DFT results

rev-vdW-DF2 predicts that ordered MnPS1.5Se1.5 [R3, no. 146] has a volume of 21.4 Å³ per atom.
PBEsol gives ZrBaO3 [I4/mcm, no. 140] ([001] axis strained uniaxially by -0.5%) a volume of 14.6 Å³ per atom. In experiments on unstrained ZrBaO3 (Pm-3m), the volume is 14.73 Å³/atom (diffraction).
SevenNet-0 (machine-learned potential) predicts that fcc Ir has a volume of 14.6 Å³ per atom. In the lab, it shows a volume of 14.15 Å³/atom (diffraction).
PBE predicts that ordered Ba0.5Ca0.5TiO3 [Amm2, no. 38] has a volume of 12.7 Å³ per atom.
PBE predicts that Fe12DyBe [Fm-3c, no. 226] has a volume of 12.9 Å³ per atom.
r²SCAN+D3(BJ) gives MoSnS4 [P-6m2, no. 187] a volume of 20.0 Å³ per atom.
GFN1-xTB (tight binding) gives fcc Cu a volume of 14.0 Å³ per atom. Experiment gives Cu (Fm-3m) a volume of 11.49 Å³/atom (180 K, diffraction).
PBE gives Sn3Si4Ge7 [R3m] a volume of 25.2 Å³ per atom.
vdW-DF predicts that K [Im-3m] has a volume of 65.1 Å³ per atom. Experimentally, it has a volume of 75.62 Å³/atom (diffraction).
PBE gives PbZrO3 [P4mm] a volume of 15.0 Å³ per atom. When PbZrO3 (Pbam) is measured, the volume is 14.25 Å³/atom (300 K, diffraction).
PET-MAD-S 1.6 (machine-learned potential) gives MgPb2Se2Te [P-3m1, no. 164] a volume of 28.1 Å³ per atom.
PET-OMAD-S (machine-learned potential) gives BiNbLi2Se6 [R-3, no. 148] a volume of 22.0 Å³ per atom.
PBE+U gives olivine-type NiLiPO4 a volume of 10.1 Å³ per atom. In experiments on it, the volume is 9.81 Å³/atom (diffraction).
GFN1-xTB (tight binding) predicts that ordered Sn0.5Ge0.5 [P3m1, no. 156] ([0001] axis strained uniaxially by -1.2%) has a volume of 28.5 Å³ per atom.
MACE-MPA-0+D3(BJ) (machine-learned potential) gives GaB5N4P2 [Amm2, no. 38] (at p = 0.5 GPa) (remark: doubtful: it relaxed to a cell whose proportions differ from the given one's by over 8%) a volume of 11.8 Å³ per atom.
r2SCAN gives defect chalcopyrite Ga2CdSe4 a volume of 26.1 Å³ per atom. Experiment gives it a volume of 25.28 Å³/atom (diffraction).
PET-OMat-S (machine-learned potential) predicts that Al4Ni2CoRu [R-3m, no. 166] (under biaxial strain of +0.8% in the (0001) plane) has a volume of 12.5 Å³ per atom.
MACE-MPA-0 (machine-learned potential) predicts that SnGaAg2Cu4 [Amm2, no. 38] (under biaxial strain of -2% in the (010) plane) has a volume of 15.1 Å³ per atom.
PBE+D3(BJ) gives VPtSe2Te2 [Pm] a volume of 21.9 Å³ per atom.
PBEsol predicts that Sc5YN6 [P-3m1, no. 164] (under biaxial strain of +1.2% in the (0001) plane) has a volume of 11.9 Å³ per atom.
PET-MAD-S 1.6 (machine-learned potential) predicts that GaSc3O6 [R3, no. 146] (under biaxial strain of +3% in the (11-20) plane) has a volume of 11.5 Å³ per atom.
PBE gives NaMnO2 [P-1] (at 4.5 GPa) a volume of 10.7 Å³ per atom. Experiment gives NaMnO2 (C2/m) at ambient pressure a volume of 10.70 Å³/atom (diffraction).
PBE gives ZrCuKS3 [Cmcm, no. 63] (under biaxial strain of -1% in the (100) plane) a volume of 21.7 Å³ per atom.
PBE gives Hg2Au10CrMg3 [Pmm2, no. 25] a volume of 18.2 Å³ per atom.